Q: What does SevenNet-0 (machine-learned potential) give for TiCoAl2 (space group I4/mmm)?
A: The average volume per atom is 14.0 A^3/atom.

Q: What does PBE give for ordered Sn0.25Si0.75O2 (space group P2/m)?
A: The average volume per atom is 9.1 A^3/atom.

Task: estimate the revTPSS result for rutile GeO2 (space group P42/mnm).
Answer: average volume per atom 9.4 A^3/atom
In experiments on GeO2 (P42/mnm), the volume is 9.26 Å³/atom (diffraction).

Task: estimate the PBEsol result for BeZn3Se4 (beryllium zinc selenide) (space group P3m1).
Answer: average volume per atom 21.1 A^3/atom

Q: What does MACE-MPA-0 (machine-learned potential) give for PdO (palladium oxide) (space group Fm-3m)?
A: The average volume per atom is 11.5 A^3/atom.
Experimentally, PdO (P42/mmc) has a volume of 12.23 Å³/atom (diffraction).

Task: estimate the PET-OMAD-S (machine-learned potential) result for ordered Ge0.1Si0.9 (space group R3m) (biaxial ε_∥ = -1.5%, (0001) plane).
Answer: average volume per atom 19.8 A^3/atom

Task: estimate the SevenNet-0 (machine-learned potential) result for FeNiB2 (iron nickel boride) (space group Pmn2_1) (biaxial ε_∥ = -2%, (001) plane).
Answer: average volume per atom 7.9 A^3/atom

Task: estimate the PBEsol result for cubic SrVO3 (space group Pm-3m) (+1% biaxial strain in the (111) plane).
Answer: average volume per atom 11.2 A^3/atom
Experimentally, unstrained SrVO3 (Pm-3m) has a volume of 11.33 Å³/atom (diffraction).